Computed values

formula; symmetry; system; functional; remark; result; measured
PtPd2Au; R-3m; (11-20) facet, 11.1 Å thick film; hybrid DFT (HSE06); -; density of states N(E) averaged over approximately EF ± 0.2 eV 0.650 states/eV per atom; -
HfSe3; P2_1/m; -; HSE06+D3(BJ); -; "computed largest eigenvalue gap in the neighborhood of the Fermi level 0.987 eV; computed energy of the lowest unoccupied state relative to the highest occupied state 0.987 eV"; band gap = 1.02 eV
SrGa2Al6; P4/mmm; neutral v_Ga defect, 36-atom supercell; WC; doubtful; density of states N(E) averaged over approximately EF ± 0.4 eV 0.400 states/eV per atom; -
Ca2Mg5Y; I4/mmm; (100) facet, 13.3 Å thick film; r2SCAN+D3(BJ)-ATM; -; computed electronic band gap 0.0 eV; -